Simulation summary

Within HSE06, rhombohedral ScInSe$_2$ (space group R$\bar{3}$m) is found to have a volume of 25.6 Å^3/atom. monoclinic ordered Ge$_{0.75}$Sn$_{0.25}$O$_2$ (space group C2/m) was studied in r2SCAN, where its elastic Debye temperature θ$_D$ equals 692.4 K. Within r2SCAN, ZnGeO3 (space group Amm2) (+0.8% uniaxial strain along [010]) (remark: without LO-TO splitting) is found to have an ω$_{max}$(Γ) of 838 cm^-1. Within SevenNet-0+D3(BJ) (machine-learned potential), monoclinic TaNbO$_2$Br$_4$I$_2$ (space group Cm) ([001] axis strained uniaxially by +0.8%) is found to have a volume of 27.4 Å^3/atom. BAl2N3 (space group Cc) (-2% biaxial strain in the (100) plane) was studied in PBE0-1/3, where its theoretical E$_g$ equals 5.57 eV. Within AM05, YAu2AgGa2 (space group P-3m1) is found to have a volume of 18.4 Å^3/atom. triclinic CaZn$_2$Al$_2$Se$_6$ (space group P1) was studied in PBEsol, where its E$_f$ equals -0.91 eV per atom. Within PBEsol, trigonal CsGeSbI$_6$ (space group P312) is found to have a theoretical E$_g$^dir of 2.361 eV. TeSe2 (space group C2) (-0.75% biaxial strain in the (010) plane) was studied in LDA (remark: doubtful: it relaxed to a cell whose proportions differ from the given one's by over 8%), where its total energy per atom referenced to zero strain equals 0.971 meV per atom and its mean in-plane stress σ$_∥$ (positive = tensile) equals -0.773 GPa. Within LDA, GeAs2S4 (space group R-3m) is found to have a theoretical E$_g$^dir of 0.584 eV. monoclinic Ge$_2$BiAsSe$_5$ (space group Cm) was studied in PET-OMat-S (machine-learned potential), where its volume equals 27.1 Å^3/atom. In5AlP4As2 (space group P3m1) (+0.8% biaxial strain in the (0001) plane) was studied in LDA, where its theoretical E$_g$ equals 0.22 eV. monoclinic BaSnHgO$_2$Cl$_2$ (space group Cm) was studied in MACE-MPA-0 (machine-learned potential) (remark: without LO-TO splitting), where its ω$_{max}$(Γ) equals 522 cm^-1. Within r2SCAN+SOC, ScRh3 (space group Pm-3m) is found to have a volume of 14.9 Å^3/atom. Experiment gives it a volume of 14.93 Å³/atom (diffraction). Within PBEsol, tetragonal AgIn$_2$AsS$_2$ (space group I$\bar{4}$m2) (P = 4 GPa) is found to have a lowest optical-branch frequency at the BZ center (negative for an imaginary mode) of 24.38 cm^-1. orthorhombic In$_2$GaPAs$_2$ (space group Imm2) was studied in PET-OMAD-S (machine-learned potential), where its lowest optical-branch frequency at the BZ center (negative for an imaginary mode) equals 50.38 cm^-1, its isotropic average of the lattice thermal conductivity tensor at 300 K equals 16.18 W/(m·K) and its average lattice thermal conductivity of the isotopically pure crystal at 300 K equals 16.23 W/(m·K). Within PBEsol, B4 magnesium selenide (remark: without LO-TO splitting) is found to have an ω$_{max}$(Γ) of 289 cm^-1. Within rVV10, monoclinic AsSI (arsenic sulfoiodide) (space group P2$_1$/m) (keeping the AsSBr lattice) (remark: without LO-TO splitting) is found to have an ω$_{max}$(Γ) of 302 cm^-1. Within r2SCAN, trigonal SnGe$_2$O$_6$ (space group P$\bar{3}$1m) is found to have a volume of 10.1 Å^3/atom. orthorhombic SrPtO$_3$ (space group Imma) (+2% biaxial strain in (100), no Poisson relaxation) was studied in HSE06 (remark: without LO-TO splitting), where its ω$_{max}$(Γ) equals 658 cm^-1. Within HSE06, tetragonal LuNi$_2$B$_2$C (lutetium nickel borocarbide) (space group I4/mmm) ([001] axis strained uniaxially by +1.5%) is found to have a mean density of states in a window of roughly ±0.2 eV centred on E$_F$ of 0.416 states/eV per atom, a total energy per atom referenced to zero strain of 1.281 meV per atom and an axial stress under uniaxial loading (tensile positive) of 3.272 GPa. CaRhCoP2 (space group I-4m2) (+1.5% shear strain between [110] and [001]) was studied in r2SCAN, where its net magnetic moment μ equals 0.24 μB/atom. Sr5AsP7 (space group Cm) was studied in PBEsol (remark: doubtful), where its low-frequency dielectric constant equals 18.8. Ta4AlSi (space group I422) was studied in PBEsol, where its single-crystal elastic constant C33 equals 368.7 GPa, its single-crystal elastic constant C44 equals 146.7 GPa, its ħω_p (directional average) equals 3.949 eV, its ab-plane unscreened plasma frequency equals 3.245 eV, its c-axis unscreened plasma energy equals 5.072 eV and its (ρλ)_avg over directions equals 13.01 10⁻¹⁶ Ω m².